Computed values

Calculations on thulium orthophosphate (I41/amd, #141) with vdW-DF3-opt2 yield an isotropic shear modulus of 72.4 GPa, an isotropic Young's modulus of 189 GPa, an isotropic Poisson's ratio of 0.303, an elastic constant C11 of 305 GPa, an elastic constant C12 of 33.7 GPa and an elastic constant C13 of 103 GPa. In the lab, it shows a Young's modulus of 162 GPa (polycrystal, 98% dense) and a Poisson's ratio of 0.303 (polycrystal, 98% dense).
Calculations on InAlP2 (I-42d, #122) with r2SCAN yield a cohesive energy of 3.75 eV per atom.
Calculations on sulvanite-type copper niobium selenide with r2SCAN+D3 yield a formation energy of -0.56 eV/atom.
Calculations on zinc-blende gallium(III) antimonide (on the r2SCAN+rVV10 structure) with B3LYP yield a calculated least direct gap of 0.91 eV. In the lab, it shows a band gap of 0.81 eV (zincblende, 4 K).